First-principles data

Ag(111) surface, thickness t = 12.0 Å | DFT-LDA | E_vac − EF 4.94 eV; vs expt.: work function = 4.6 eV (fcc, (111) face, 300 K, UPS secondary electron cutoff)
MoSSe, neutral vacancy on the S sublattice in a sheet, 36-atom supercell | GGA-PBE (remark: doubtful) | electron affinity χ 4.09 eV
hexagonal close-packed Ti(0001) surface, thickness t = 18.3 Å | MS2 | theoretical band-gap energy 0.00 eV; vs expt.: bulk Ti (P63/mmc): band gap = 0 eV (a metal, no gap)
Ru | r2SCAN meta-GGA | electronic density of states near the Fermi level (within about 0.4 eV) 0.737 states/eV per atom
EuS(001) surface [No. 225], thickness t = 5.7 Å | GGA-PBEsol | magnetic moment per atom 3.49 Bohr magnetons per atom
ZnV2O6 [C2], neutral Zn-on-V antisite, 36-atom cell | PBE+U | total magnetization of the cell 2.999 Bohr magnetons | maximum local spin moment 0.744 Bohr magnetons
LiIn [Pm-3m] | GGA-PBEsol | lattice parameter along the a axis 3.340 Å
InP(110) surface, thickness t = 22.8 Å | GGA-PBEsol | surface energy per unit area 0.69 J/m2; vs expt.: surface energy = 0.86 J/m² ((110) face, fracture surface energy)
TiPt3, (111) film, about 9 Å thick, with Ir for the outermost Pt | r2SCAN meta-GGA | electronic density of states near the Fermi level (within about 0.2 eV) 0.767 states/eV per atom
CaZnHf2O4F4 [No. 8] | GGA-PBEsol | me* 0.63 m₀
GaY3N4 [No. 156] | HSEsol | theoretical max. energy gap near EF 1.683 eV | theoretical energy gap between occupied and unoccupied states 1.683 eV
TaS2 [R-3m], sheet, 4 layers | vdW-DF-cx | energy of cleavage 0.54 J/m2
orthorhombic LiMgN(001) surface, thickness t = 7.5 Å | GGA-PBEsol | electron affinity χ 2.66 eV
SnSSe [No. 8], 2D form, number of layers: 2 | PBE+D3(BJ) | theoretical Eg^dir 0.905 eV
Ga5AlP2As4 [No. 146], neutral vacancy on the As sublattice (next to 1 Al and 3 Ga), 24-atom supercell | GGA-PBEsol | mean outward NN displacement Δr around the defect -0.311 Å | maximum change in position of a host atom 0.504 Å
HfNbC2 [P4/mmm], (110) surface, 9.1 Å film | GGA-PBE | E_vac − EF 3.53 eV
NbWO4 [No. 65] | GGA-PBEsol (remark: without LO-TO splitting) | highest optical phonon frequency at Γ 700 1/cm
CdZn3S3Te [No. 156], Se on the Te site, 1 in every 4 substituted | r2SCAN meta-GGA | theoretical max. energy gap near EF 0.905 eV | theoretical energy gap between occupied and unoccupied states 0.905 eV
rock-salt SnSb [Fm-3m], (001) surface, 15.2 Å film | PW91 | electronic density of states near the Fermi level (within about 0.2 eV) 0.514 states/eV per atom
NaScAg2As2 [No. 189] | GGA-PBE | cell volume per atom 20.1 Å³/atom
ZnCdTe2 [No. 115] | HSE06@PBE | theoretical band-gap energy 1.88 eV
Li3Cd [Fm-3m], (110) surface, 7.0 Å film | GGA-PBEsol | electronic density of states near the Fermi level (within about 0.2 eV) 0.582 states/eV per atom
Bi2Nb2Te3Se5 [No. 6] | HSE06 hybrid DFT (remark: doubtful: the step to a band edge, which was taken from another method's bands, may not hold here) | theoretical band-gap energy 0.00 eV
sellaite (MgF2), neutral H at an interstitial site, 24-site supercell, μ_F at the F-rich limit | SevenNet-l3i5 (machine-learned potential) | energy of formation 3.68 eV